Calculated properties

ordered Hf0.75Zr0.25Se0.25S0.75Te in #8 by PBE+D3(BJ) => volume 26 Å³/atom
ZrSiS in #129, (100) surface, d_slab = 5.3 Å by DFT (LDA) => surface energy 2.1 J/m2
2H-MoS2 in P63/mmc, neutral S interstitial, 24-atom cell, Mo-rich by PW91 (remark: doubtful: it includes the strain energy of another functional's geometry) => formation energy 4.8 eV
NbC in P63/mmc, (11-20) surface, 6.2 Å film by DFT-PBEsol => mean distance to the nearest neighbour 2.119 Å, distance between the film's outermost nuclei 4.624 Å, shortest distance between two atoms 2.092 Å
WPtNi in #44, (010) surface, d_slab = 5.6 Å by DFT-PBEsol => density of states within about 0.2 eV of the Fermi level 1.436 states/eV per atom
ordered Ta0.25Nb0.75P in #5 by DFT-PBEsol (remark: doubtful) => computed gap between filled and empty levels 0.131 eV
WMoSe4 in Pmmn, sheet, 1 layer by optB88-vdW => computed smallest direct gap 1.528 eV [experiment: bulk WMoSe4 (alloy, P63/mmc): smallest direct gap 1.6 eV (80 K, reflectance)]
ordered Ga0.6Al0.4As0.2Sb0.8 in #8 by DFT-r2SCAN => lattice constant a 14.20 Å, lattice constant b 4.285 Å, lattice constant c 10.49 Å, density 4.936 g/cm³, mean distance to the nearest neighbour 2.585 Å, β of the conventional cell 119.6 °
ordered Ta0.5Nb0.5N in #25, (010) surface, d_slab = 4.4 Å by DFT-r2SCAN => mean distance to the nearest neighbour 2.110 Å, distance between the film's outermost nuclei 2.806 Å, shortest distance between two atoms 2.055 Å
ordered In0.5Ga1.5O3 in #8, Si-on-Ga substitution (SiGa) (site 2 of 3), doped with 16.7% silicon by DFT-PBE => computed widest gap near the Fermi level 1.608 eV, computed gap between filled and empty levels 0.000 eV [experiment: In0.5Ga1.5O3 (alloy): band gap 4.55 eV (PLD film)]
AlN in #225, (001) surface, d_slab = 10.1 Å by HSE06+D3(BJ) => computed smallest direct gap 4.342 eV [experiment: AlN (F-43m): smallest direct gap 5.93 eV (film, spectroscopic ellipsometry)]
ordered Sc0.75Al0.25N in #12, neutral Al-on-Sc antisite defect (AlSc) (site 2 of 2), 32-atom supercell, elemental reference states by MACE-MPA-0+D3(BJ) (machine-learned potential) => formation energy 2.0 eV